DFT results

formula & symmetry & system & functional & remark & result & observed \\
\hline
PdAgZnIn & F-43m & - & PBEsol & - & volume 16.3 Å³/atom & - \\
Pb₇S₂Se₃Te₂ & R3m & - & HSE12s & - & volume 39.4 Å³/atom & - \\
Zr₅Ta & P6̄2m & - & r2SCAN & doubtful: the cell is unstable against strain in DFT & elastic constant C11 112.5 GPa; elastic constant C12 123.5 GPa; elastic constant C13 75.97 GPa; elastic constant C33 191.8 GPa; elastic constant C44 22.75 GPa & - \\
VMn₃Sn₂C₂ & P3m1 & - & PBEsol & - & bulk modulus 164 GPa & - \\
CaMgAgY & F-43m & +3.6% uniaxial strain along [110], other dimensions held & PBEsol & without LO-TO splitting & highest zone-center phonon 227 cm-1 & - \\
Cu₂ZnIn₂S₅ & Cm & - & r2SCAN & - & formation energy -0.72 eV/atom & - \\
ZrInSn₂ & P4/mmm & - & HSE06 & without LO-TO splitting & highest zone-center phonon 153 cm-1 & - \\
K₂PtCl₄ & P4/mmm & - & MS-B86bl & - & formation energy -1.29 eV/atom & formation enthalpy = -1054.4 kJ/mol (298 K) \\
SiCl₄ & I4̄2m & - & SevenNet-l3i5+D3(BJ) (machine-learned potential) & without LO-TO splitting & highest zone-center phonon 560 cm-1 & - \\
Ti₄AlC₂As & P6̄m2 & - & rVV10 & - & density of states within about 0.2 eV of the Fermi level 0.577 states/eV per atom & - \\
Hf₂VPd₂ & I4/mmm & - & r2SCAN & - & lattice constant a 3.419 Å; lattice constant c 15.09 Å; density 11.69 g/cm³; mean distance to the nearest neighbour 2.785 Å; mean distance from V to its 8 nearest neighbours 2.920 Å; mean distance from Hf to its 8 nearest neighbours 2.835 Å & - \\
GeSSe & Cc & - & PET-MAD-S 1.6 (machine-learned potential) & - & volume 26.2 Å³/atom & - \\
Li₂Ga & Cmcm & +1% uniaxial strain along [010] & HSE06 & - & density of states within about 0.2 eV of the Fermi level 0.197 states/eV per atom; energy relative to the unstrained cell 0.250 meV/atom; uniaxial stress, positive in tension 0.433 GPa & - \\
In3AlP2Sb2 & Cm & - & OFR2 & - & hole mass (harmonic mean over directions) 0.101 m_e & - \\
GeCu₂O₄ & Fddd & -1% biaxial strain in the (110) plane & LDA & - & computed band gap 0.00 eV & - \\
Sr₄Au₄As₃P & Imm2 & -1% biaxial strain in the (001) plane & r2SCAN & - & energy relative to the unstrained cell 1.171 meV/atom; mean in-plane stress, positive in tension -0.735 GPa & - \\
La₂Ti₂SiO₉ & C2/m & - & MACE-MPA-0 (machine-learned potential) & - & volume 12.8 Å³/atom & volume = 12.42 Å³/atom (diffraction) \\
LiGa₂Ge & P4/mmm & - & PBEsol & - & density of states within about 0.2 eV of the Fermi level 0.303 states/eV per atom; shear modulus (Hill average) 18.14 GPa; Young's modulus (Hill average) 49.25 GPa; elastic constant C11 78.75 GPa; elastic constant C12 42.62 GPa; elastic constant C13 46.80 GPa & - \\
In₅N₂P₂As & R3m & - & PET-OMat-S (machine-learned potential) & without LO-TO splitting & highest zone-center phonon 490 cm-1 & - \\
TiCrNiAl & F4̄3m & +2.4% uniaxial strain along [001], other dimensions held & AM05+SOC & - & density of states within about 0.2 eV of the Fermi level 1.837 states/eV per atom; largest spin moment on one atom 2.196 μB; largest orbital moment on one atom, in size 0.021 μB & - \\
Ba2YO3F & P4/nmm & - & r2SCAN & - & hole mass (harmonic mean over directions) 1.206 m_e & - \\
Mg₃ZnSi₄O₁₂ & C2 & - & PBEsol & - & mean electronic relative permittivity 2.484; long-wavelength refractive index (mean over directions) 1.576 & - \\
Hf₂Si & I4/mcm & +1% uniaxial strain along [110] & PET-MAD-S 1.6 (machine-learned potential) & - & volume 18.7 Å³/atom & - \\
HfZrN₂O & I4mm & +0.5% uniaxial strain along [110] & BEEF-vdW & - & volume 17.8 Å³/atom & - \\